First-principles data

[r²SCAN] ZrCr4N5 in R-3m: volume per atom = 9.5 Å^3/atom
[r2SCAN+rVV10] Zn3BaO4 in P3_121: volume per atom = 13.8 Å^3/atom
[PBEsol] UPt3 in P63/mmc: volume per atom = 17.3 Å^3/atom [experiment: volume = 17.62 Å³/atom (diffraction)]
[PBEsol] La4N2F in R-3m: volume per atom = 21.0 Å^3/atom
[r²SCAN] PrPd3Be2 in P6/mmm: volume per atom = 15.4 Å^3/atom
[r²SCAN] CuAlTe2 in Pna21: volume per atom = 27.4 Å^3/atom
[r2SCAN+rVV10] ordered WTeSe0.5S0.5 in P2_1: volume per atom = 23.2 Å^3/atom
[r²SCAN] RuNa7K8C16 in Pm: volume per atom = 18.5 Å^3/atom